Computed values

## AlBNSb [P3m1]
DFT-LDA results
lowest optical phonon at the zone centre (negative if imaginary): 39.89 cm⁻¹

## MnVP2Br2 [Pm]
SevenNet-0 (machine-learned potential) results
volume: 19.4 Å³/atom

## CdZn5O6 [Cm], +0.8% [001] uniaxial strain
DFT (PBEsol) results
calculated band gap: 0.37 eV

## SiO2 [Pna21], +1.5% [001] uniaxial strain
HSE06@PBE results
calculated smallest direct gap: 7.375 eV
measured: unstrained SiO2 (P42/mnm): optical gap = 8.75 eV (single crystal, 290 K, optical absorption threshold)